First-principles data

vdW-DF-cx gives SrRuGe<sub>3</sub> (100) (space group No. 107) (8.9 Å thick film) a work function Φ of 3.5 eV.

GGA-PBEsol gives Ti on the vanadium site (Ti<sub>V</sub>) in C15 TaV<sub>2</sub> (1 of 16 replaced) a ΔE<sub>sub</sub> of 0.6 eV.

r²SCAN predicts that a neutral Te-on-Se antisite defect (TeSe) in Sc<sub>6</sub>PTe<sub>3</sub>Se<sub>2</sub> (space group No. 12) (36 atoms per supercell, pure elements as reference) has an energy of formation of 1.2 eV.

mBEEF gives the (11-20) surface of SrCa2N2 (space group P-3m1) (11.8 Å film) an ionization potential of 2.9 eV.

PET-OMat-S (machine-learned potential) predicts that a neutral Zr vacancy (4-fold site) in Zr4GaC2 (space group Cmcm) (42-atom cell, from the pure elements) has an energy of formation of 5.6 eV.

PBE0 predicts that a neutral S-on-Ag antisite defect (SAg) in lenaite (silver iron sulfide) (supercell of 40 atoms) (remark: doubtful) has a computed largest energy gap near the Fermi level of 1.337 eV. In the lab, AgFeS2 (I-42d) shows a band gap of 0.88 eV (nanostructure, optical measurements on nanowire ensembles).

LDA gives scheelite yttrium niobate (001) (10.9 Å thick film) (remark: doubtful: it includes the strain energy of another functional's geometry) a surface energy σ of 1.1 J m⁻².

r²SCAN predicts that a (010) film of Bi2InSbTe6 (about 10 Å thick (on the ordered crystal's own axes), with V for the outermost Sb) has a magnetic moment per atom of 0.2 μ_B/atom.

optB88-vdW predicts that N on the O site (NO) (site 2 of 3) in ordered Hf<sub>0.25</sub>Ti<sub>0.75</sub>O<sub>2</sub> (space group No. 71) (1 of 32 replaced) has a M<sub>tot</sub> per cell of 1 Bohr magnetons and a maximum local spin moment of 0.670 Bohr magnetons.

r2SCAN+rVV10 predicts that a neutral Fe-on-Hf antisite defect (FeHf) (next to 7 Co and 1 Fe) in Hf<sub>3</sub>FeCo<sub>2</sub> (space group No. 164) (36 atoms per supercell, pure elements as reference) (remark: doubtful: it includes the strain energy of another functional's geometry) has an energy of formation of 1.3 eV.

HSE gives the (110) surface of La2AuGe (space group Fm-3m) (10.5 Å film) a density of states N(E) averaged over approximately E<sub>F</sub> ± 0.2 eV of 0.658 states/eV per atom.

PET-OMat-S (machine-learned potential) gives a neutral Rh vacancy in RhAuCuZn (space group F-43m) (32-atom cell, from the pure elements) an energy of formation of 0.6 eV.

r²SCAN gives P substituting for Si (site 6 of 8) in Sn3GeSi8 (space group P3m1) (1 in 24) a lattice constant a of 4.064 Å, a lattice parameter c of 19.85 Å, a mean distance between the dopant and its 4 nearest neighbours of 2.488 Å and a ΔV<sub>atom</sub>/V<sub>atom</sub> of -0.246 %.

r²SCAN gives ZrSnSSe3 (space group Pm) (remark: doubtful: it includes the strain energy of another functional's geometry) a ΔE<sub>f</sub> of -1.0 eV atom⁻¹.

HSE predicts that the (11-20) surface of ScBN2 (space group P3m1) (9.1 Å film) has a mean nearest-neighbour (NN) spacing of 1.599 Å, a film thickness measured between the outermost atomic centers of 7.980 Å and a minimum interatomic distance of 1.446 Å.

vdW-DF2 gives O on the N site (ON) (next to 2 Hf and 4 Ti) in ordered Hf<sub>0.75</sub>Ti<sub>0.25</sub>N (space group No. 123) (1 of 16 replaced) a density of states N(E) averaged over approximately E<sub>F</sub> ± 0.4 eV of 0.410 states/eV per atom.